DFT results

| Formula | Symmetry | Case | measured | Theory | Remark | Result |
|---|---|---|---|---|---|---|
| RuTaLiSi | F-43m | - | - | LDA | - | elastic modulus C44 141.6 GPa; Poisson's ratio νH in the Hill approximation 0.293; longitudinal acoustic velocity (polycrystalline average) 5.862 km s⁻¹; vt (polycrystal) 3.172 km s⁻¹; elastic-constant Debye temperature TD 446.5 K |
| Al3PtTiTa | P-6m2 | - | - | GGA-PBEsol | - | mean density of states in a window of roughly ±0.4 eV centred on EF 0.718 states/eV per atom; energy relative to the ordered P63mc structure -3.564 meV/atom |
| InTaO4 | Cmcm | -1.6% biaxial strain in the (001) plane | - | HSE06+BSE | - | BSE refractive index at 589 nm 1.968 |
| Sn3TaS2Se6 | P3m1 | - | - | LDA | - | mean density of states in a window of roughly ±0.4 eV centred on EF 0.235 states/eV per atom |
| Cu2MgSiSe4 | Pmn21 | +0.5% uniaxial strain along [010] | - | GGA-PBEsol | - | hole eff. mass (directional harmonic avg.) 0.379 m0; ΔE vs. the undeformed cell 0.097 meV/atom; uniaxial stress (tension positive) 0.315 GPa |
| Nb5Ta | P-62m | - | - | PET-OMAD-S (machine-learned potential) | - | softest optical mode frequency at q = 0 (negative if unstable) -54.51 cm-1 |
| SnAl2CdO6 | P-3m1 | -2% biaxial strain in the (0001) plane | - | r2SCAN+D3(BJ) | - | calculated band gap 0.00 eV |
| C2H3P | Cmc21 | at 3 GPa | - | HSE06+D3 | - | change in cell volume -24.23 % |
| Pt2Hf3S7Se3 | P3m1 | - | - | PET-MAD-S 1.6+D3(BJ) (machine-learned potential) | without LO-TO splitting | highest Γ-point phonon frequency 337 cm-1 |
| strontium hexafluorogermanate | R-3 | - | - | HSE | - | calculated smallest valence-to-conduction band gap at the same k-point 8.740 eV |
| CaCoIn2 | Cmcm | on the lattice of CaIrIn2 | - | optPBE-vdW | - | mean density of states in a window of roughly ±0.2 eV centred on EF 0.805 states/eV per atom |
| VNb8 | I4/mmm | - | - | r2SCAN-L | - | mean density of states in a window of roughly ±0.2 eV centred on EF 1.484 states/eV per atom |
| Zn4CdMg2O7 | R3m | -1.5% uniaxial strain along [0001] | - | r²SCAN | - | lattice parameter a 3.276 angstrom; lattice parameter c 55.83 angstrom; theoretical density 5.132 g/cm3; mean nearest-neighbor separation 1.972 angstrom; shortest center-to-vertex distance in the O coordination polyhedron 1.940 angstrom; longest O–X distance (X = first-shell neighbor) 2.202 angstrom |
| Co2Fe4SiGe | P-4m2 | - | - | r²SCAN | - | lattice parameter a 3.979 angstrom; lattice parameter c 5.630 angstrom; theoretical density 8.232 g/cm3; mean nearest-neighbor separation 2.428 angstrom; shortest center-to-vertex distance in the Fe coordination polyhedron 2.419 angstrom; longest Fe–X distance (X = first-shell neighbor) 2.873 angstrom |
| PdCoTi4 | P4/mmm | - | - | PBEsol+DMFT | - | calculated band gap 0.00 eV |
| hexaindium heptasulfide | P21/m | +0.75% biaxial strain in the (001) plane | unstrained In6S7 (P21/m): volume = 22.86 Å³/atom (diffraction) | r²SCAN | - | mean atomic volume 23.6 Å^3/atom |
| Cs3SbO4 | Imm2 | - | - | HSE | - | calculated band gap 4.39 eV |
| PdWSi | Pnma | - | - | PBEsol+DMFT | - | maximum long-time d-shell magnetic moment in the paramagnetic phase 0.023 μB; largest instantaneous d-shell magnetic moment 0.791 μB; m*/m_band 1.006 |
| K3MgZn2P3O12 | C2 | - | - | GGA-PBEsol | doubtful | hole eff. mass (directional harmonic avg.) 5.639 m0 |
| C10H15N3S8 | P1 | - | - | PET-OMat-S+D3(BJ) (machine-learned potential) | - | mean atomic volume 12.2 Å^3/atom |
| Ga3Al3Sb2PAs3 | Cm | - | - | PBEsol0 | - | calculated band gap 2.13 eV |
| Ni2Y7TeSe | Imm2 | +1% uniaxial strain along [001] | - | r2SCAN+rVV10 | - | ΔE vs. the undeformed cell 0.589 meV/atom; uniaxial stress (tension positive) 0.687 GPa |
| Mg4SSe3 | Amm2 | - | - | DD-r2SCANH | - | calculated band gap 4.53 eV |
| zinc cyanamide | R-3m | - | - | rSCAN | doubtful: it includes the strain energy of another functional's geometry | enthalpy of formation -0.12 eV/atom |